Compound & Symmetry & Case & observed & Functional & Remark & Result \\
\hline
NaLaNiCuAs2 & P-6m2 & 2 + 2 superlattice & - & r²SCAN & - & ρ_calc 5.913 g/cm^3; average distance from each atom to its closest neighbor 2.602 Å; a 4.096 Å; c-axis length 16.78 Å; mean Na–neighbor distance (12 nearest neighbors) 3.150 Å; mean La–neighbor distance (12 nearest neighbors) 3.174 Å \\
Zn2NiCuGe & P2/c & (2,2) superlattice & - & MACE-MPA-0 (machine-learned potential) & - & formation energy from the elements -0.12 eV atom⁻¹ \\
Y4Zn2MgAl & P4/mmm & 1 + 1 superlattice & - & HSE & doubtful: it includes the strain energy of another functional's geometry & formation energy from the elements -0.37 eV atom⁻¹ \\
PtSnZr2 & C2/m & (2,2) superlattice & - & GGA-PBEsol & - & ρ_calc 9.933 g/cm^3; average distance from each atom to its closest neighbor 2.751 Å; a 10.55 Å; unit-cell parameter b 3.709 Å; c-axis length 8.489 Å; conventional-cell β 92.75 degrees \\
HfTiBr6 & P-31m & - & - & rev-vdW-DF2 & doubtful: the k-mesh, or the interpolation on it, may be too coarse & magnetization M 0.07 Bohr magnetons per atom \\
orthorhombic barium titanium oxide & - & - & volume = 12.87 Å³/atom (diffraction) & rigid-ion Morse (force field) & doubtful & atomic volume 12.8 Å3/atom \\
Ni4Si & Cmmm & - & - & PET-OMat-S (machine-learned potential) & - & formation energy from the elements -0.19 eV atom⁻¹ \\
U2SbAsSe2 & P-4m2 & (1,1) superlattice & - & r²SCAN & - & atomic volume 24.7 Å3/atom \\
SiGeS4 & I-4 & (1,1) superlattice & - & GGA-PBEsol & - & formation energy from the elements -0.51 eV atom⁻¹ \\
PdSe2 (palladium diselenide) & Pa-3 & - & PdSe2 (Pbca): volume = 21.20 Å³/atom (diffraction) & GGA-PBEsol & - & atomic volume 19.4 Å3/atom \\
YSiGe & P6/mmm & (1,1) superlattice & - & PET-OMAD-S (machine-learned potential) & - & formation energy from the elements -0.59 eV atom⁻¹ \\
MgCa2Ba & P4mm & - & - & GGA-PBEsol & - & near-Fermi-level density of states (DOS, window half-width ≈ 0.4 eV) 1.162 states/eV per atom; arithmetic mean of the Voigt and Reuss shear moduli 8.55 GPa; Young's modulus E in the Hill approximation 21.96 GPa; elastic tensor component C11 24.58 GPa; elastic tensor component C12 12.45 GPa; elastic tensor component C13 15.58 GPa \\
GaAu3Ba & I4mm & - & - & AM05 & - & theoretical energy band gap 0.00 eV \\
ZrNb2N & P4/nmm & - & - & PET-OMat-S (machine-learned potential) & - & atomic volume 15.6 Å3/atom \\
GdInO3 (gadolinium indate) & P-3m1 & (2,2) superlattice & - & r²SCAN & - & formation energy from the elements -2.70 eV atom⁻¹ \\
SnAlAg2Co4 & P4/mmm & (1,1) superlattice & - & WC & - & near-Fermi-level density of states (DOS, window half-width ≈ 0.4 eV) 0.976 states/eV per atom; spin polarisation of the electronic states near the Fermi level -43.19 %; highest spin moment of any atom 0.958 Bohr magnetons \\